tetragonal aluminum niobate in I-4m2, keeping the TiNbO4 lattice
functional: PBE+U
theoretical smallest direct gap: 1.960 eV

orthorhombic AsTaO4 in Cmmm
functional: GLLB-SC
theoretical smallest direct gap: 2.186 eV

orthorhombic In6P5As in C222, -2.4% biaxial (001) strain at constant perpendicular cell length
functional: HSE06@PBE
theoretical smallest direct gap: 1.123 eV

monoclinic InAl5P6 in Cm
functional: PBEsol
theoretical smallest direct gap: 1.465 eV

cinnabar mercury telluride
functional: GW (G0W0 from LDA)
theoretical smallest direct gap: 0.865 eV
measured: HgTe (F-43m): band gap 0.0 eV (300 K)

GaAl3N4 in P3m1, -1.5% biaxial strain in the (0001) plane
functional: PBE0@PBE
theoretical smallest direct gap: 5.437 eV
measured: Al0.75Ga0.25N (alloy, wurtzite, P63mc): band gap 5.25 eV (film, 300 K, deep-UV photoluminescence)

tetragonal SnZnO2 in P4mm
functional: optB88-vdW
theoretical smallest direct gap: 1.872 eV

cubic cesium chloride in Pm-3m, -4.5% biaxial (110) strain at constant perpendicular cell length
functional: HSE06@PBE
theoretical smallest direct gap: 6.245 eV
measured: unstrained CsCl (Pm-3m): band gap 8.3 eV

Ba3SrTa2O9 in P-3m1, +1.6% biaxial strain in the (11-20) plane
functional: HSEsol
theoretical smallest direct gap: 4.974 eV

TiBr4 in C2/c, -1.2% biaxial strain in the (001) plane
functional: rSCAN
theoretical smallest direct gap: 2.019 eV

trigonal GeSi3 in P3m1, uniaxial strain ε = -0.8% along [0001]
functional: GFN1-xTB (tight binding)
theoretical smallest direct gap: 0.704 eV

GeSi2N4 in Pm
functional: PBEsol
theoretical smallest direct gap: 3.619 eV

Ge2SeTe, freestanding sheet
functional: GLLB-SC
theoretical smallest direct gap: 1.175 eV

TiSn2S3Se3, sheet
functional: HSEsol
theoretical smallest direct gap: 1.312 eV

Sn3MgO4, freestanding sheet, both in-plane lattice constants changed by +1.5%
functional: LDA
theoretical smallest direct gap: 2.583 eV

trigonal SnSSe in P-3m1
functional: HSEsol
theoretical smallest direct gap: 1.593 eV

trigonal InGa2Sb2As in P3m1, at 6 GPa
functional: PBE0@PBE
theoretical smallest direct gap: 1.586 eV

rhombohedral Mg5S4Se in R3m
functional: PBE0+D3(BJ)
theoretical smallest direct gap: 4.308 eV

cubic perovskite TlCaF3, keeping the CsCaF3 lattice
functional: r²SCAN
theoretical smallest direct gap: 4.957 eV

NaLaZr2O6 in Pmm2
functional: PBE
theoretical smallest direct gap: 3.767 eV

CaMgB8 in Pmn21, -0.5% biaxial strain in the (001) plane
functional: PBE
remark: doubtful: the gap is so narrow that the bands may be crossed or inverted
theoretical smallest direct gap: 1.213 eV

InAlP2 in P3m1
functional: HSE06@PBE
theoretical smallest direct gap: 2.392 eV
measured: In0.5Al0.5P (zincblende random alloy, F-43m): smallest direct gap 2.6 eV (film, low-temperature optical absorption)

CuAu-ordered Ga2SbAs in P-4m2, -0.5% biaxial strain in the (001) plane
functional: HSE06
theoretical smallest direct gap: 0.405 eV
measured: unstrained GaAs0.5Sb0.5 (alloy, F-43m): band gap 0.81 eV

tetragonal Sr2ZrHfO6 in P4/mmm
functional: HSE06@PBE
theoretical smallest direct gap: 5.662 eV